Formula & Symmetry & System & Functional & Remark & Result & experiment \\
\hline
wurtzite InN & P63mc & (11-20) surface, 7.1 Å film & HSEsol & - & computed energy band gap 1.22 eV & bulk InN (wurtzite, P63mc): band gap 0.7 eV (298 K, approximate) \\
Al2Cu & C2/m & neutral C interstitial, 36-atom cell, Al-rich & revPBE+D3(BJ) & doubtful: it includes the strain energy of another functional's geometry & formation energy E_f 1.19 eV & - \\
Sr2ZrTiO6 & I4/m & (100) surface, 8.5 Å film & PBE & - & surface energy 0.97 J/m² & - \\
In4GaSb5 & I-4m2, no. 119 & - & r2SCAN & - & formation energy -0.22 eV/atom & - \\
Mo3Se5S & - & freestanding sheet & PBE & - & formation energy -0.72 eV/atom & - \\
fergusonite yttrium orthotantalate & C2/c, no. 15 & - & r2SCAN & - & a 6.989 Å; unit-cell parameter b 10.97 Å; c-axis lattice parameter 5.059 Å & b = 10.922 Å (powder X-ray diffraction, on the paper's own axes) \\
CsBC7 & Amm2 & neutral B vacancy, 36-atom cell & PBEsol & - & average nearest-neighbor outward relaxation at the defect site -0.036 Å; largest displacement of a host atom 0.165 Å & - \\
BaGa2 & P4/nmm & Sn substituting for Ga (site 2 of 2), 1 in 16 & PBE & - & DOS within ~0.4 eV of E_F 0.322 states/eV per atom & - \\
Hf4ZrTi2IrSi8 & Pm, no. 6 & Na substitutional on Hf (site 3 of 4), 12.5% Na-doped & PBEsol & - & DOS within ~0.4 eV of E_F 0.409 states/eV per atom & - \\
hafnium dioxide & - & film with its surfaces parallel to the (001) planes, thickness ≈ 8 Å & RPBE & - & ionization potential 5.04 eV & - \\
Hf3ZrSe8 & P2/m, no. 10 & freestanding sheet, 1L & PBE+D3(BJ) & - & ionization potential 5.47 eV & - \\
CV2 & - & (10-10) film, about 10 Å thick & optB86b-vdW & - & DOS within ~0.2 eV of E_F 0.866 states/eV per atom & - \\
akimotoite (MgSiO3) & R-3 & (11-20) surface, 7.1 Å film & PBE+D3 & - & ionization potential 6.64 eV & - \\
MnP-type PdSi & Pnma & - & r2SCAN & - & formation energy -0.51 eV/atom & formation enthalpy -57.8 kJ/mol \\
Y2C2IBr & - & freestanding sheet & PBE & doubtful & DOS within ~0.4 eV of E_F 0.240 states/eV per atom & - \\
CdNiO2 & R-3m, no. 166 & - & LDA & - & highest spin magnetic moment among all atomic sites 1.435 μB & - \\
B27 titanium monosilicide & - & (001) face, film 5.0 angstroms in thickness & PBE & - & mean nearest-neighbour (NN) spacing 2.472 Å; distance between the top and bottom atomic planes of the slab 4.354 Å; minimum nearest-neighbour distance 2.386 Å & - \\
NdRh2Si2 & I4/mmm, no. 139 & neutral Si vacancy, cell size N_atoms = 25 & PBEsol & - & average nearest-neighbor outward relaxation at the defect site 0.039 Å; largest displacement of a host atom 0.102 Å & - \\
TiV3Al2C2 & P3m1, no. 156 & neutral Al-on-vanadium antisite (site 1 of 3), cell size N_atoms = 32 & r2SCAN & - & average nearest-neighbor outward relaxation at the defect site 0.050 Å; largest displacement of a host atom 0.050 Å & - \\
Y2In2AlGa3O12 & R3, no. 146 & - & PBEsol & - & V/N 11.4 Å^3/atom & - \\
CaSbAsO6 & P312 & - & PBE+D3 & - & formation energy -1.70 eV/atom & - \\
SnTiSe4 & - & In substitutional on Sn in a sheet, 25% In-doped & PBEsol & - & electron work function 5.79 eV & - \\
In2AlGaO6 & Cm, no. 8 & neutral Ga-on-In antisite (site 1 of 2), 30-atom simulation cell, with respect to the elemental phases & MACE-MPA-0 (machine-learned potential) & - & formation energy E_f -0.35 eV & - \\
α-elemental tin & Fd-3m, no. 227 & (111) face, 11.3-Å-thick slab passivated with hydrogen & PBEsol & - & E_vac − E_CBM 4.50 eV & - \\
dicalcium cuprate & Immm, no. 71 & (001) face, film 18.1 angstroms in thickness & LDA+U & doubtful & DOS within ~0.2 eV of E_F 0.112 states/eV per atom & - \\
Hf2TiN3 & P-3m1 & - & LAK & - & DOS within ~0.4 eV of E_F 0.330 states/eV per atom & - \\
SnGe3 & P3m1, no. 156 & - & PBE & - & DOS within ~0.2 eV of E_F 0.083 states/eV per atom & - \\
L10 MnGa & P4/mmm & (110) surface, 15.3 Å film & r2SCAN & doubtful: it includes the strain energy of another functional's geometry & surface energy 1.22 J/m² & - \\
β-trisilicon tetranitride & P6_3/m, no. 176 & neutral Si vacancy, 42-atom supercell, Si-rich conditions & PBEsol & - & formation energy E_f 11.98 eV & - \\
TiCo2Al2 & I4mm, no. 107 & (110) face, film 7.9 angstroms in thickness & MACE-MPA-0 (machine-learned potential) & - & surface energy 1.85 J/m² & - \\
WMoS2Se2 & P3m1, no. 156 & neutral S vacancy (next to 3 W), in-plane strain: -1.5% biaxial, plane: (0001), cell size: 24 atoms, μ_i = μ_i(pure element) & r2SCAN & doubtful: it includes the strain energy of another functional's geometry & formation energy E_f 3.14 eV & - \\
InAlN2 & R3m, no. 160 & (11-20) face, film 10.0 angstroms in thickness & HSE06@PBE & - & computed min. direct gap 1.881 eV & Al0.5In0.5N (alloy, wurtzite, P63mc): optical gap 2.56 eV (film, sputtered on sapphire, degenerate n-type 10^20-10^21 cm-3, Burstein-Moss shifted) \\